First-principles data

- bct elemental silicon (space group I4/mmm, no. 139): DFT-PBEsol shear modulus (Hill average) 44.32 GPa, Young's modulus (Hill average) 113.0 GPa, elastic constant C11 136.7 GPa, elastic constant C12 58.91 GPa, elastic constant C13 45.21 GPa [experimental value: Si (Fd-3m): shear modulus 64.1 GPa, Young's modulus 161 GPa (polycrystal, polysilicon)]
- ordered In0.5Ga0.5P0.75As0.25 (space group Pmm2, no. 25): DFT (LDA) volume 23 Å³ per atom
- B3N2P (space group Cm, no. 8), -1.2% uniaxial strain along [010]: DFT (LDA) mean electron mass 0.48 electron masses
- As5In6P (space group Cm, no. 8), -4.5% biaxial strain in the (100) plane, other dimensions held: DFT (LDA) computed band gap 0.0 eV
- LiNbO3-type lithium metatantalate, -4.5% biaxial strain in the (0001) plane: DFT-PBEsol volume 10 Å³ per atom [experimental value: unstrained LiTaO3 (R3c): volume 10.56 Å³/atom (diffraction)]
- paraelectric hexagonal YMnO3 (space group P63/mmc), spins ferromagnetic: DFT-PBEsol energy of formation -2.7 eV per atom
- In2MnSnTe4 (space group I-42m), -0.8% biaxial strain in the (001) plane: MACE-MPA-0 (machine-learned potential) volume 32 Å³ per atom
- diamond (carbon), at 9 GPa: DFT-r2SCAN lattice constant a 3.540 Å, density 3.595 g/cm³, mean distance to the nearest neighbour 1.533 Å, shortest distance from C to its first shell of neighbours 1.533 Å, longest distance from C to its first shell of neighbours 1.533 Å, change in volume -1.913 % [experimental value: C (diamond, Fd-3m) at ambient pressure: a = 3.566 Å, density 3.51 g/cm³ (298 K, type I)]
- CdGe2Te3 (space group P-3m1, no. 164): SevenNet-l3i5 (machine-learned potential) bulk modulus 46 GPa
- ordered MnGa0.5Al0.5 (space group Pmmm, no. 47), spins alternating (010) planes: DFT-r2SCAN density of states within about 0.4 eV of the Fermi level 0.397 states/eV per atom, largest spin moment on one atom 3.148 μB
- FeCo2Si (space group Fm-3m): DFT-r2SCAN mean Fermi velocity 8.149 10⁵ m/s, largest spin moment on one atom 3.058 μB [experimental value: ordered moment 2.6 μB (L2_1 full Heusler, for Fe, 300 K, XMCD at L2)]
- ZrGeSi2O8 (space group C2/m), +0.8% biaxial strain in the (001) plane: DFT-PBEsol hole mass (harmonic mean over directions) 1.498 m_e, energy relative to the unstrained cell 1.445 meV/atom, mean in-plane stress, positive in tension 3.164 GPa
- Bi2CaMg2 (space group P-3m1, no. 164): r²SCAN+D3(BJ) hole mass (harmonic mean over directions) 0.154 m_e [experimental value: hole mass 0.46 m_e (single crystal, density-of-states mass from room-temperature Seebeck and Hall data)]
- ordered AlAs0.6Sb0.4 (space group C2, no. 5): DFT-PBE hole mass (harmonic mean over directions) 0.223 m_e
- Ga3B2NP4 (space group R3m): PET-OMat-S+D3(BJ) (machine-learned potential) volume 15 Å³ per atom
- ReSe4W, ultrathin sheet: DFT (LDA) density of states within about 0.2 eV of the Fermi level 0.338 states/eV per atom
- C2GeSc4 (space group R3m, no. 160): rev-vdW-DF2 volume 18 Å³ per atom
- TiSiO4 (titanium orthosilicate) (space group P2_1/c, no. 14), on the lattice of SnSiO4: PBEsol+U computed smallest direct gap 1.870 eV
- Rb4Se4Zr (space group P-43m, no. 215), on the lattice of Rb4TiSe4: DFT-PBE computed smallest direct gap 2.824 eV
- GeSb2Se4, ultrathin sheet: DFT (LDA) (remark: doubtful) electron affinity 5.8 eV
- La4Sb3 (space group I-43d), -0.8% uniaxial strain along [111]: DFT-PBE lattice constant a 9.702 Å, density 6.698 g/cm³, mean distance to the nearest neighbour 3.226 Å, shortest distance from Sb to its first shell of neighbours 3.225 Å, longest distance from Sb to its first shell of neighbours 3.508 Å, mean transverse strain 0.263 % [experimental value: unstrained La4Sb3 (I-43d): a = 9.649 Å (diffraction)]
- ordered In0.5Sc0.25Al0.25N (space group Cm, no. 8), +1% uniaxial strain along [100]: DFT-r2SCAN energy relative to the unstrained cell 0.711 meV/atom, uniaxial stress, positive in tension 1.760 GPa
- wurtzite indium monoantimonide: vdW-DF-C09 bulk modulus 43 GPa [experimental value: InSb (F-43m): bulk modulus 46.9 GPa (298 K, adiabatic)]
- Al2Ga3InN6 (space group P3m1, no. 156), +2.4% biaxial strain in the (0001) plane, other dimensions held: HSE06@PBE computed smallest direct gap 1.906 eV
- ordered SnSe0.2Te0.8 (space group I4/mmm, no. 139): PET-OMAD-S (machine-learned potential) shear modulus (Hill average) 21.65 GPa, Young's modulus (Hill average) 56.19 GPa, elastic constant C11 74.51 GPa, elastic constant C12 55.20 GPa, elastic constant C13 7.58 GPa, elastic constant C33 127.1 GPa
- ReS4W (space group P-6m2, no. 187), at 1 GPa: optB86b-vdW density of states within about 0.2 eV of the Fermi level 0.542 states/eV per atom, spin polarisation near the Fermi level 17.60 %, largest spin moment on one atom 0.410 μB
- ordered AlP0.5Sb0.5 (space group R3m, no. 160): DFT-PBEsol lattice constant a 4.105 Å, lattice constant c 20.25 Å, density 3.485 g/cm³, mean distance to the nearest neighbour 2.450 Å
- AlInMg3O6 (space group R3m, no. 160): SevenNet-l3i5 (machine-learned potential) bulk modulus 132 GPa
- ordered NaTa0.5Nb0.5O3 (space group Fm-3m, no. 225): DFT-PBEsol bulk modulus 201 GPa
- LaRu3Si2 (space group P6/mmm, no. 191), at 12 GPa: CHGNet 0.3.0 (machine-learned potential) (remark: without LO-TO splitting) top optical phonon 370 cm⁻¹
- Gd2In10Ni (space group I4/mmm, no. 139): PBE+U volume 27 Å³ per atom
- Al10Co3PtRh (space group Pm, no. 6): DFT-PBEsol volume 16 Å³ per atom